{"formula": "marcasite-type RuSb2", "sg": "Pnnm", "xc": "optB86b-vdW", "calculated energy band gap [eV]": 0.00, "expt.": "band gap = 0.3 eV (powder, 300 K, thermal activation of conductivity)"}
{"formula": "TlCuS (thallium copper sulfide)", "sg": "Pnma", "xc": "HSE06", "calculated energy band gap [eV]": 0.72}
{"formula": "TiP (titanium phosphide)", "sg": "P6_3/mmc", "xc": "HSE06", "calculated energy band gap [eV]": 0.00}
{"formula": "NaLi2Sb (sodium lithium antimonide)", "sg": "Fm-3m", "xc": "HSE06", "calculated energy band gap [eV]": 1.23}
{"formula": "Rb2HgTe (rubidium mercury telluride)", "sg": "Fm-3m", "xc": "HSE06", "calculated energy band gap [eV]": 2.58}
{"formula": "Li3AlP2 (lithium aluminum phosphide)", "sg": "Ibam", "xc": "DD-r2SCANH", "calculated energy band gap [eV]": 2.87, "expt.": "Li3AlP2 (orthorhombic, Cmce): band gap = 2.75 eV (approximate value)"}
{"formula": "β-HfNI", "xc": "HSE06", "calculated energy band gap [eV]": 1.75}
{"formula": "Na15U2P3", "sg": "P-3m1", "xc": "r²SCAN", "calculated energy band gap [eV]": 0.00}
{"formula": "cubic CsGeCl3", "sg": "Pm-3m", "xc": "HSE06", "calculated energy band gap [eV]": 1.26}
{"formula": "Mg6Bi2PN", "sg": "Fm-3m", "xc": "HSE06", "calculated energy band gap [eV]": 1.03}
{"formula": "InPaF6 (indium protactinium fluoride)", "sg": "P4_2/m", "xc": "HSE06", "calculated energy band gap [eV]": 2.87}
{"formula": "Cs2PdSb2 (cesium palladium antimonide)", "sg": "P4/mmm", "xc": "HSE06", "calculated energy band gap [eV]": 0.42}